Computed values

DFT (LDA) run on Ti4CoNi3Si4 (space group Pm), +1% biaxial strain in the (001) plane finished: volume = 13 Å³/atom
DFT (PBEsol) run on β-pyrochlore RbOs2O6 finished: density of states within about 0.4 eV of the Fermi level = 0.593 states/eV per atom
DFT (PBEsol) run on TiAgGa2 (space group P4/mmm) finished: formation energy = -0.3 eV/atom
DFT (PBE) run on VTiGeSi3 (space group C2) finished: density = 5.077 g/cm³, mean distance to the nearest neighbour = 2.528 Å, lattice constant a = 4.758 Å, lattice constant b = 8.240 Å, lattice constant c = 4.884 Å, β of the conventional cell = 119.1 °
r²SCAN+rVV10 run on WTi3Se3Te5 (space group P3m1, no. 156), same cell size and shape as WMo3Se3Te5 finished: density of states within about 0.4 eV of the Fermi level = 0.544 states/eV per atom
revPBE run on TlAlAs2 (space group P4/mmm, no. 123), at a pressure of 4.5 GPa finished: lowest optical phonon at the zone centre (negative if imaginary) = 46.02 cm⁻¹
PET-OMat-S (machine-learned potential) run on ScCdSi (space group P-6m2) finished: formation energy = -0.3 eV/atom
GW (G0W0 from PBE) run on PbTiO3 (space group R3m, no. 160) finished: calculated band gap = 3.7 eV
DFT (PBEsol) run on alpha-WSnO4, -1% (100) biaxial strain finished: volume = 13 Å³/atom; vs observed: unstrained WSnO4 (Pnna): volume 13.65 Å³/atom (diffraction)
DFT (PBE) run on wurtzite SnC (space group P63mc, no. 186) finished: calculated smallest direct gap = 0.835 eV
DFT (PBE) run on Ti3Pt3GeSi2 (space group P-6, no. 174) finished: formation energy = -0.9 eV/atom
BLYP run on ScLaBiRuO6 (space group R3, no. 146) (remark: doubtful: it includes the strain energy of another functional's geometry) finished: formation energy = -2.3 eV/atom
RPBE run on Bi2AlFeO6 (space group Amm2, no. 38) finished: largest spin moment on one atom = 3.581 μB
PW91 run on ZnSnP2 (space group Pmn21, no. 31) (remark: doubtful: it includes the strain energy of another functional's geometry) finished: energy relative to the I-42d order = 51.19 meV/atom
DFT (PBE) run on Ga4As3 (space group R-3m, no. 166) finished: density of states within about 0.2 eV of the Fermi level = 0.435 states/eV per atom
DFT (r2SCAN) run on BiI3, two-dimensional crystal finished: electron affinity = 3.9 eV
DFT (PBE) run on AuNi2 (space group I4/mmm, no. 139), antiferromagnetic order between adjacent (110) planes (remark: doubtful) finished: density of states within about 0.4 eV of the Fermi level = 1.455 states/eV per atom
PBE+D3 run on ordered HgSe0.2Te0.8 (space group R3m, no. 160) finished: volume = 34 Å³/atom
DFT (PBE) run on MgCdSn4O6 (space group P3m1, no. 156) finished: volume = 19 Å³/atom
DFT (PBEsol) run on Ti2NbPt (space group Fm-3m) finished: volume = 16 Å³/atom
DFT (r2SCAN) run on Cd3BiPAs2 (space group P-6m2, no. 187) finished: volume = 30 Å³/atom
PBE+U run on K3YV2O8 (space group P-3m1) finished: lattice constant a = 6.010 Å, lattice constant c = 7.689 Å; vs observed: a = 5.889, c = 7.63 Å (293 K, diffraction)
AM05 run on ordered MoSi1.5Ge0.5 (space group Amm2, no. 38) finished: calculated band gap = 0.0 eV
PBE+D3(BJ) run on hcp Zn, uniaxially strained by -2% along [0001] finished: volume = 14 Å³/atom; vs observed: unstrained Zn (P63/mmc): volume 15.21 Å³/atom (diffraction)
DFT (PBEsol) run on Ba3ZrSn2O9 (space group P4/mmm, no. 123) finished: lattice constant a = 4.162 Å, lattice constant c = 12.41 Å, density = 6.831 g/cm³, mean distance to the nearest neighbour = 2.241 Å, shortest distance from Sn to its first shell of neighbours = 2.055 Å, longest distance from Sn to its first shell of neighbours = 2.081 Å
SevenNet-l3i5 (machine-learned potential) run on SrF2 (space group Pnma) finished: volume = 15 Å³/atom; vs observed: SrF2 (Fm-3m): volume 16.26 Å³/atom (diffraction)
DFT (PBE) run on ZrZn2Al (space group P4/mmm, no. 123) finished: calculated band gap = 0.0 eV
DFT (PBEsol) run on Zn6S2Se3Te (space group Cm) finished: shortest distance from S to its first shell of neighbours = 2.322 Å, longest distance from S to its first shell of neighbours = 2.362 Å
GW (G0W0 from PBE) run on BeSe (space group F-43m, no. 216), same cell size and shape as BeS finished: calculated smallest direct gap = 6.317 eV; vs observed: unstrained BeSe (zincblende, F-43m): smallest direct gap 5.5 eV (direct gap at zone centre)
DFT (r2SCAN) run on ordered In0.75Ga0.25Te (space group I422, no. 97), +3% (110) biaxial strain finished: calculated band gap = 0.3 eV
PBE+U run on Gd3Au6Al2 (space group Im-3m, no. 229) finished: net magnetic moment = 2.1 μB/atom
AM05 run on dyscrasite (Ag3Sb) (space group Pmm2, no. 25) finished: volume = 19 Å³/atom; vs observed: volume 18.69 Å³/atom (diffraction)